DFT results

According to PBE, HfWO5 (Amm2) (on the lattice of TiWO5) has a calculated E_gap of 0.00 eV.

According to PBEsol, cubic rhenium trioxide (ε_[001] = +1%, uniaxial) has an average Fermi velocity of 8.538 10⁵ m/s, a strain energy of 2.421 meV/atom and a uniaxial normal stress (compression negative) of 6.154 GPa.

At the SevenNet-0 (machine-learned potential) level, wurtzite ZnS (P63mc) shows a ΔH_f of -0.81 eV per atom. Experimentally, ZnS (phase not stated) has a formation enthalpy of -206 kJ/mol (298 K).

According to PBE, PbSiGe2 (P3m1) (-0.8% biaxial strain in the (0001) plane) has an ε_⊥ (normal to the (0001) plane) of 0.532 %.

According to HSE06@PBE, ZrPtS4 (C2/m) (biaxially strained by +1.5% in the (100) plane) has a calculated E_gap of 1.06 eV.

At the rev-vdW-DF2 level, MoReSe3Te (P3m1) (at 1.5 GPa) shows a V/N of 21.0 Å³ per atom.

At the PBEsol level, Zr2HfN3 (Immm) shows a theoretical density of 9.575 g/cm^3, an average nearest-neighbour interatomic distance of 2.248 Å, a unit-cell parameter a of 3.205 Å, a b-axis lattice constant of 4.530 Å, a c-axis length of 9.627 Å and a ⟨d⟩ from the Hf site to its 6 NNs of 2.242 Å.

At the MS2 level, ZrTaGe2 (Pmm2) (at 2.5 gigapascals) shows a density of states within about 0.2 eV of the Fermi energy of 0.445 states/eV per atom.

At the SevenNet-l3i5 (machine-learned potential) level, Sn2Zn3O5 (Imm2) shows a V/N of 16.9 Å³ per atom.

At the PBE level, KNi2Se2 (I4/mmm) (+2.4% biaxial strain in the (001) plane) shows a V/N of 20.9 Å³ per atom. In the lab, unstrained KNi2Se2 (I4/mmm) shows a volume of 20.49 Å³/atom (300 K, diffraction).

At the CHGNet 0.3.0 (machine-learned potential) level, hcp ruthenium (P63/mmc) (biaxially strained by +1% in the (0001) plane) shows a V/N of 14.1 Å³ per atom. In experiments on unstrained Ru (P63/mmc), the volume is 13.57 Å³/atom (diffraction).

At the PBEsol level, a 2D sheet of TiSSe shows an average nearest-neighbour interatomic distance of 2.441 Å, a thickness between the outermost atoms of 2.974 Å, a unit-cell parameter a of 3.408 Å and a ⟨d⟩ from the Ti site to its 6 NNs of 2.469 Å.

At the PBEsol level, barium antimonate (BaSb2O6) (P-31m) (-3.6% biaxial strain parallel to (11-20), zero out-of-plane strain) shows an average nearest-neighbour interatomic distance of 2.050 Å, a shortest Ba–neighbor distance in the first coordination shell of 2.582 Å and a maximum distance from Ba to its first-shell neighbors of 2.617 Å.

According to EAM (force field), Ti3MoAl8 (Amm2) (ε_[100] = -0.75%, uniaxial) has a V/N of 17.0 Å³ per atom.

At the PBE level, a 2D sheet of zirconium diselenide (ZrSe2) (with the lattice vectors of PtSe2) shows an electron affinity χ of 5.29 eV.

At the MACE-MPA-0 (machine-learned potential) level, Bi2RuAlO6 (I4/m) shows a ΔH_f of -1.57 eV per atom.